{"formula": "LaAl2B28", "sg": "P1", "xc": "r2SCAN", "volume [Å3/atom]": 8.2}
{"formula": "SrSO3", "sg": "Pnma", "xc": "r2SCAN", "volume [Å3/atom]": 14.1}
{"formula": "Ca3Zn2Sb4", "sg": "C2/m", "xc": "r2SCAN+rVV10", "volume [Å3/atom]": 26.6}
{"formula": "IrPd3Pt12", "sg": "P4/mmm", "xc": "r2SCAN", "volume [Å3/atom]": 15.1}
{"formula": "K2USb2S6", "sg": "C2/m", "xc": "r2SCAN+rVV10", "volume [Å3/atom]": 28.1}
{"formula": "CuC3N7H4", "sg": "P-1", "experiment": "volume 11.46 Å³/atom (173 K, diffraction)", "xc": "r2SCAN+rVV10", "volume [Å3/atom]": 10.8}
{"formula": "Mg6Bi2AsN", "sg": "Fm-3m", "xc": "r2SCAN", "volume [Å3/atom]": 20.6}
{"formula": "TiW", "sg": "Amm2", "xc": "r2SCAN", "volume [Å3/atom]": 16.1}
{"formula": "Pd6CuSn", "sg": "P4/mmm", "xc": "r2SCAN", "volume [Å3/atom]": 15.1}
{"formula": "Ce2Ni3OsSi4", "sg": "P-4m2", "xc": "r2SCAN", "volume [Å3/atom]": 15.6}
{"formula": "Hf2CrCo3", "sg": "R-3m", "xc": "r2SCAN", "volume [Å3/atom]": 14.2}
{"formula": "La4NTeSe2", "sg": "Cmcm", "xc": "r2SCAN+rVV10", "volume [Å3/atom]": 28.4}
{"formula": "NaOsH2Cl8", "sg": "C2/m", "xc": "r2SCAN+rVV10", "volume [Å3/atom]": 22.6}
{"formula": "Ag5Zn4", "sg": "I4/mmm", "xc": "r2SCAN", "volume [Å3/atom]": 15.8}
{"formula": "CoNi", "sg": "Cm", "xc": "r2SCAN", "volume [Å3/atom]": 10.6}
{"formula": "NbVWRu", "sg": "F-43m", "xc": "r2SCAN", "volume [Å3/atom]": 15.1}